[r2SCAN] W2Mo (space group C2/m): volume = 15.8 Å³ per atom
[r²SCAN+rVV10] C4H8CdO6 (space group #14): volume = 8.8 Å³ per atom; vs observed: volume 9.97 Å³/atom (293 K, diffraction)
[r²SCAN+U shifted to the HSE06 gap] NaCo(SO4)2 (space group #12): long-wavelength refractive index = 1.86, optical permittivity ε_opt = 3.45, index of refraction at 589 nm = 2.07, Δn (long-wavelength limit) = 0.078, double refraction for 589 nm light = 0.212, threshold energy for direct absorption of 1 per micrometer = 2.38 eV
[r2SCAN] La4N2BrCl (space group P-6m2): Fermi-level density of states = 0.21 per eV per atom
[r2SCAN] Zr2CuGa3 (space group Cm): average Bader charge of Zr = 1.38 e, average Bader charge of Cu = -0.69 e, average Bader charge of Ga = -0.69 e
[r²SCAN+rVV10] NaAg2TcF8 (space group P2/m): hole effective mass along b = 0.62 m_0, mh* along [101] = 2.1 m_0
[r2SCAN] Lu6IrO12 (space group #148): average electron effective mass = 17.00 m_0
[r²SCAN+U] Li2ZnMnCl6 (space group #146): separation of the two highest valence bands in the VBM spin channel = 0.00 eV
[r²SCAN+rVV10] SnS2 (space group R-3m): ratio of bulk to shear moduli (K/G) = 1.55, P-wave velocity VP = 3.89 km/s, transverse speed of sound = 2.29 km/s, Debye-averaged speed of sound = 2.54 km/s, TD = 265 K, minimum lattice contribution to the thermal conductivity = 0.58 W/m·K
[r²SCAN+rVV10] FrCuUTe3 (space group #63): minimum copper–tellurium bond distance d_min = 2.61 angstrom, minimum uranium–tellurium bond distance d_min = 3.02 angstrom, minimum francium–tellurium bond distance d_min = 3.85 angstrom
[r²SCAN+rVV10] Ce4FeBi2 (space group #139): average Bader charge of Ce = 1.12 e, average Bader charge of Fe = -1.15 e, average Bader charge of Bi = -1.66 e
[r²SCAN+U] Sr4NiFe3O12 (space group #229): Js = 0.63 T, P(EF) = 1 %
[r2SCAN] Sc5Ge3C (space group #193): net magnetic moment μ = 0.03 μ_B/atom
[r2SCAN] MoSi (space group #198): Fermi-level density of states = 0.61 per eV per atom
[r2SCAN] SrMg9Al3 (space group C2/m): elastic modulus c46 = 0.3 GPa
[r2SCAN] BaCa2RhIn (space group #123): net magnetic moment μ = 0.19 μ_B/atom